compound  space group  case  measured  method  remark  result
marcasite iron ditelluride  #58  +1% [010] uniaxial strain  FeTe2 (ε, oP6, Pnnm): a = 5.26 Å (on the paper's own axes); unstrained FeTe2 (frohbergite, Pnnm): density 8.094 g/cm³ (X-ray)  GGA-PBE  -  a 5.249 Å; b-axis length 6.320 Å; length of lattice vector c 3.890 Å; calculated density 8.005 g/cm³; mean nearest-neighbour distance 2.570 Å; shortest Te–X distance (X in the first shell) 2.570 Å
ordered In0.8Al0.2As0.2Sb0.8  #99  -  -  LDA  -  D(E) averaged from about 0.2 eV below to about 0.2 eV above EF 0.453 states/eV per atom
Sr2MgB2O6  #12  -  -  r²SCAN  doubtful: it includes the strain energy of another functional's geometry  formation energy from the elements -3.09 eV atom⁻¹
Pb2TiHfO6  P4mm  -  -  SevenNet-0 (machine-learned potential)  -  formation energy from the elements -2.46 eV atom⁻¹
ordered In0.5Ga0.5As0.5Sb0.5  #46  -  -  GGA-PBEsol  -  formation energy from the elements -0.13 eV atom⁻¹
MgCu3S4  #99  -  -  LDA  -  D(E) averaged from about 0.2 eV below to about 0.2 eV above EF 0.316 states/eV per atom
yttrium orthoniobate  #65  -  -  SevenNet-l3i5 (machine-learned potential)  -  formation energy from the elements -2.94 eV atom⁻¹
AlCu  #166  under uniaxial strain of +2.4% in the [0001] direction, other dimensions fixed  -  GGA-PBEsol  -  D(E) averaged from about 0.2 eV below to about 0.2 eV above EF 0.305 states/eV per atom; Fermi velocity averaged over the Fermi surface 9.517 10⁵ m/s; strain energy 5.908 meV per atom; σ (uniaxial, tension positive) 6.028 GPa
tritungsten carbide  #62  under biaxial strain of -2.4% in the (010) plane, other dimensions fixed  -  LDA  -  D(E) averaged from about 0.4 eV below to about 0.4 eV above EF 0.416 states/eV per atom; strain energy 42.30 meV per atom; average in-plane stress (σxx + σyy)/2 (tensile > 0) -23.69 GPa
NbWMoNi  F-43m  -  -  MACE-MPA-0 (machine-learned potential)  -  lowest zone-center optical phonon frequency (negative if imaginary) 117.6 cm^-1
Co2SSe  P4mm  -  -  GGA-PBE  -  D(E) averaged from about 0.2 eV below to about 0.2 eV above EF 1.179 states/eV per atom; Fermi velocity averaged over the Fermi surface 2.173 10⁵ m/s; maximum atom-resolved spin moment 0.041 μ_B
ordered Hf0.75Zr0.25O2  #115  +0.5% [100] uniaxial strain  -  PET-OMat-S+D3(BJ) (machine-learned potential)  -  V/N 11.1 A^3/atom
rock-salt scandium monosulphide  -  -  volume 17.23 Å³/atom (diffraction)  GGA-PBE  -  V/N 17.8 A^3/atom
SiO2  P1  -2.4% biaxial strain in the (001) plane  unstrained SiO2 (P42/mnm): optical gap 8.75 eV (single crystal, 290 K, optical absorption threshold)  PBE0@PBE  -  calculated lowest direct band-gap energy E_dir 8.351 eV
ordered Ge0.1Si0.9  #82  -  -  PET-OMat-S (machine-learned potential)  -  formation energy from the elements 0.01 eV atom⁻¹
ScB3N4  Imm2  at 3 GPa  -  mBJ  doubtful  hole conductivity effective mass (directional harmonic mean) 0.886 m_0
Cs2CuSbF6  P4/mmm  at 2.5 GPa  -  r²SCAN+rVV10  -  calculated band gap 0.00 eV
GeSi13  #146  -  -  GFN1-xTB (tight binding)  -  electron band mass 0.39 m_0
SrAl2TiO6  #123  keeping the SrAl2ZrO6 lattice  -  GW (G₀W₀@PBE)  -  calculated lowest direct band-gap energy E_dir 1.761 eV
ordered Sn0.125Si0.875  #6  -  -  PET-OMat-S (machine-learned potential)  -  G_VRH 50.05 GPa; Hill Young's modulus EH 123.4 GPa; Poisson's ratio νH in the Hill approximation 0.232; Vickers hardness HV from an empirical formula 7.558 GPa; polycrystalline longitudinal elastic wave velocity vl 6.956 km/s; transverse elastic wave velocity in the polycrystal 4.108 km/s
Pt3PdGeSi3  #6  under uniaxial strain of +2% in the [100] direction, other dimensions fixed  -  GGA-PBE  -  D(E) averaged from about 0.2 eV below to about 0.2 eV above EF 0.239 states/eV per atom
NbMo3S7Se  #156  at 8 gigapascals  -  PBE+D3(BJ)  -  V/N 16.1 A^3/atom
SrCaPI  #25  -  -  HSE06+D3(BJ)+SOC  -  calculated lowest direct band-gap energy E_dir 1.869 eV
ScGe2BiO6  #38  -  -  SevenNet-0 (machine-learned potential)  -  formation energy from the elements -1.58 eV atom⁻¹